First-principles data

According to r2SCAN, hexagonal InN₃Zr₄ (P6₃/mmc) has an E_f of -1.59 eV/atom.

At the r2SCAN level, orthorhombic GeO₈Ti₃ (C222) shows a computed energy gap of 2.78 eV.

At the LDA level, the orthorhombic AuGa (1 0 0) surface (Pnma) shows a WF of 4.74 eV.

At the r2SCAN level, rhombohedral Ag₂F₃ (R3̄c) shows a mean atomic volume of 15.2 Å^3/atom.

According to r2SCAN, orthorhombic Au₂V (Immm) has a magnetic moment per atom of 0.00 μ_B/atom.

At the r2SCAN+rVV10 level, SiNF (Pmn21) shows a mass density of 3.01 g/cm³, an energy above the lowest-energy combination of other phases of 13 meV atom⁻¹ and a cohesive energy of 5.71 eV/atom.

According to r2SCAN, CrVO4-type O₄PV (Cmcm) has a mass density of 3.77 g/cm³, an energy above the lowest-energy combination of other phases of -38 meV atom⁻¹ and a cohesive energy of 5.79 eV/atom.

At the r2SCAN level, the rhombohedral C₂TaTi (101̄4) surface (R3̄m) shows a surface energy γ of 1.70 J/m².

According to r2SCAN, the wurtzite BP (101̄0) surface has an E_vac − E_VBM of 5.05 eV.

At the r2SCAN level, monoclinic N₃PTi (C2/c) (NM calculation) shows a shear modulus of elasticity of 122 GPa and a Young's modulus of elasticity of 309 GPa.

According to r2SCAN, CaBe2Ge2-type Ir₂LaSi₂ has a bulk elastic modulus of 176 GPa.

According to r2SCAN, monoclinic SbSc₆Se₅ (C2/m) has a computed energy gap of 0.00 eV.

According to r2SCAN+U, tetragonal FeLaO₄Sr (I4mm) has a magnetic moment per atom of 0.00 μ_B/atom.

According to r2SCAN+rVV10, Na3GdCl6 (R-3) has a mean atomic volume of 26.2 Å^3/atom.

At the HSE06 level, orthorhombic AsCsO₃ (Pbcm) shows a computed E_g^dir of 5.46 eV, a mass density of 3.59 g/cm³ and an energy above the lowest-energy combination of other phases of 11 meV atom⁻¹.

At the r2SCAN level, the tetragonal Ba₄Nb₄O₁₁ (1 1 0) surface (P4/mmm) shows a surface energy γ of 1.24 J/m².

At the r2SCAN level, the orthorhombic AlHf₂Nb (0 1 0) surface (Cmcm) shows a WF of 4.56 eV.

At the HSE06 level, tetragonal ordered Ge₀.₂₅Si₀.₇₅ (P4̄m2) shows a computed E_g^dir of 1.20 eV.

At the r2SCAN level, trigonal C₃NbTi₂ (P3̄m1) shows an E_f of -0.89 eV/atom.

According to r2SCAN, Cs2RuO4 (Pnma) has a magnetic moment per atom of 0.00 μ_B/atom.

As measured, Fe3Ga (Pm-3m) has a volume of 12.67 Å³/atom (diffraction). According to PBEsol, D03 Fe₃Ga (Fm3̄m) has a mean atomic volume of 11.4 Å^3/atom.

At the r2SCAN level, tetragonal B₂Rh₅Sc₂Ti (P4/mbm) shows a bulk elastic modulus of 215 GPa.

At the r2SCAN level, SrYScTe4 (P2/m) shows a mass density of 4.97 g/cm³, an energy above the lowest-energy combination of other phases of 28 meV atom⁻¹ and a cohesive energy of 4.39 eV/atom.

According to r2SCAN, orthorhombic CaH₈La₂ (Immm) has a shear modulus of elasticity of 45 GPa and a Young's modulus of elasticity of 109 GPa.

According to r2SCAN, Ca3Al3SbSi2O14 (P321) has a mass density of 3.66 g/cm³, an energy above the lowest-energy combination of other phases of 3 meV atom⁻¹ and a cohesive energy of 6.07 eV/atom.

At the r2SCAN level, Fe5Ga (C2/m) shows a mean atomic volume of 12.0 Å^3/atom.

At the diffusion Monte Carlo on cohesion (with LDA's fixed nodes) level, Ruddlesden-Popper Sr2ZrO4 (I4/mmm) shows a DMC atomization energy per atom of 6.33 eV/atom.

In the lab, CaAl2O4 (monoclinic, P21/c) shows a formation enthalpy of -2323 kJ/mol. At the the RPA on formation and cohesion (on r2SCAN's orbitals) level, CaAl2O4 (C2) shows a random-phase-approximation (RPA) formation energy of -3.36 eV/atom and a cohesive energy E_coh from ACFDT-RPA of 5.90 eV/atom.

According to HSE06, sodalite-type Al₆Ca₄O₁₃ has a computed energy gap of 5.56 eV.

At the r2SCAN+rVV10 level, the tetragonal ordered Hg₀.₇₅Cd₀.₂₅S (0 0 1) surface (I4̄2m) shows a surface energy γ of 0.32 J/m².

At the a learned potential (on structures that it relaxed and DFT didn't) level, Rb3SbSe3 (P213) (ion: Rb, by: vacancy, directions: 1) shows a Rb vacancy migration barrier along the lowest-energy path (machine-learning potential) of 0.55 eV.

At the r2SCAN level, the orthorhombic CoFe₅ (0 1 0) surface (Cmmm) shows a WF of 4.87 eV.